TiNb2CN2 (space group I4mm), (110) face, 4.4 Å thick film by PBE => calculated energy band gap 0.0 eV
CaH4CdO4 (space group P2/m), 2D form, 3-layer slab by LDA => ionization potential (IP) 4.8 eV
orthorhombic CaZrO3 (space group Pnma), (100) surface, 11.6 Å film by PBE => average distance from each atom to its closest neighbor 2.091 Å, z_max − z_min of the slab's atomic positions 10.47 Å, shortest interatomic contact 1.943 Å
SnGe (space group Pmma), (100) surface, 6.5 Å film, hydrogen-capped by PBEsol => ionization potential (IP) 4.6 eV
rock salt rubidium hydride by SCAN => calculated energy band gap 3.3 eV [lab value: optical gap = 4.91 eV (at an unstated temperature, by optical transmission)]
AuCu (space group P-6m2), (11-20) face, 8.6 Å thick film by EAM (force field) => surface energy per unit area 1.6 J/m²
cristobalite-type BAsO4 (space group I-4), (100) surface, 4.6 Å film by PBE0@PBE => calculated energy band gap 5.4 eV
Na4Fe2ZnCdAs4 (space group I-42m) by MACE-MPA-0 (machine-learned potential) (remark: not the ground state) => enthalpy of formation -0.2 eV/atom